First-principles data

tetragonal IrRuSc2 in P4/mmm by DFT-PBEsol → elastic constant C44 69.92 GPa, Drude plasma energy (mean over directions) 6.196 eV, Drude plasma energy (in the basal plane) 6.125 eV, Drude plasma energy (along c) 6.336 eV, resistivity times mean free path, ρλ (mean over directions) 9.803 10⁻¹⁶ Ω m², resistivity times mean free path, ρλ (in the basal plane) 9.721 10⁻¹⁶ Ω m²
rhombohedral NaGeCl3 in R3c by PET-OMat-S (machine-learned potential) → elastic constant C44 3.54 GPa, Poisson's ratio (Hill average) 0.152, longitudinal speed of sound in a polycrystal 1.886 km/s, transverse speed of sound in a polycrystal 1.208 km/s, elastic Debye temperature 125.1 K
NbTiCN in P-6m2 by PET-OMat-S (machine-learned potential) → elastic constant C44 119.6 GPa, Poisson's ratio (Hill average) 0.266, longitudinal speed of sound in a polycrystal 8.291 km/s, transverse speed of sound in a polycrystal 4.679 km/s, elastic Debye temperature 696.2 K; vs expt.: NbTiCN (alloy, Fm-3m): Poisson's ratio 0.22 (sound velocity)
tetragonal LaPtGe2Sn in I4mm by SevenNet-l3i5 (machine-learned potential) → elastic constant C44 0.86 GPa, Poisson's ratio (Hill average) 0.471, longitudinal speed of sound in a polycrystal 3.256 km/s, transverse speed of sound in a polycrystal 0.757 km/s, elastic Debye temperature 91.08 K
rhombohedral LaK2CsI6 in R3 by DFT-PBEsol → elastic constant C44 3.11 GPa, highest zone-centre vibration of the computed cell 135.4 cm⁻¹, Poisson's ratio (Hill average) 0.367, longitudinal speed of sound in a polycrystal 1.733 km/s, transverse speed of sound in a polycrystal 0.794 km/s, elastic Debye temperature 71.88 K
trigonal Si5Sn in P3m1 by DFT-PBEsol → elastic constant C44 43.17 GPa, Poisson's ratio (Hill average) 0.263, Vickers hardness (empirical estimate) 6.718 GPa, longitudinal speed of sound in a polycrystal 6.535 km/s, transverse speed of sound in a polycrystal 3.708 km/s, elastic Debye temperature 437.0 K
rhombohedral Zn2MgSr in R3m by SevenNet-l3i5 (machine-learned potential) → elastic constant C44 10.89 GPa, Poisson's ratio (Hill average) 0.304, longitudinal speed of sound in a polycrystal 3.523 km/s, transverse speed of sound in a polycrystal 1.869 km/s, elastic Debye temperature 210.8 K
GaAl2As2P in I-4m2 by PET-MAD-S 1.6 (machine-learned potential) → elastic constant C44 55.02 GPa, Poisson's ratio (Hill average) 0.247, Vickers hardness (empirical estimate) 6.367 GPa, longitudinal speed of sound in a polycrystal 5.739 km/s, transverse speed of sound in a polycrystal 3.324 km/s, elastic Debye temperature 391.5 K